Simulation summary

1. V$_{6}$ZnSb (space group Pm-3): r²SCAN volume 14.1 Å³/atom
2. MgV$_{2}$S$_{6}$ (space group C2/m): GGA-PBEsol volume 22.1 Å³/atom
3. rock-salt InP (space group Fm-3m), -0.5% biaxial strain in the (110) plane: GFN1-xTB (tight binding) volume 20.0 Å³/atom; vs experiment: unstrained InP (F-43m): volume = 25.03 Å³/atom (diffraction)
4. FeSi-type CoSi, uniaxial [111] strain of +1.5%: r²SCAN volume 10.6 Å³/atom
5. SrCdCu4O6 (space group Pmm2), +2.4% biaxial strain in the (001) plane: GGA-PBEsol volume 12.7 Å³/atom
6. Pb$_{2}$FeNbO$_{6}$ (space group P4/mmm): HSE volume 12.8 Å³/atom
7. ordered Al$_{0.5}$Sc$_{0.5}$N (space group C2/m), (100) plane strained biaxially by +1.5%: r²SCAN volume 10.2 Å³/atom
8. C54 TiGe$_{2}$ (space group Fddd), (001) plane strained biaxially by -0.5%: HSE03 volume 15.6 Å³/atom; vs experiment: unstrained TiGe2 (Fddd): volume = 15.97 Å³/atom (diffraction)
9. BaWSe$_{4}$ (space group I4$_{1}$/amd): PET-MAD-S 1.6 (machine-learned potential) volume 36.5 Å³/atom
10. GeS$_{2}$ (space group I-42d): GGA-PBEsol volume 23.5 Å³/atom; vs experiment: volume = 22.88 Å³/atom (diffraction)
11. In3Al2AsSb4 (space group R3m): HSE volume 31.3 Å³/atom
12. Na$_{4}$Br$_{2}$IClF$_{4}$ (space group Amm2): r2SCAN+SOC volume 20.4 Å³/atom